sodium trichloromercurate (space group Pnma) / HSE06 / calculated minimum direct energy gap 4.11 eV
Zn₃MgTe₄ (space group I4̄2m) / HSE06 / calculated minimum direct energy gap 2.45 eV / calculated band gap including spin-orbit coupling 2.15 eV; vs measured: Zn3MgTe4 (alloy, F-43m): band gap = 2.4 eV (UV-vis-NIR transmittance)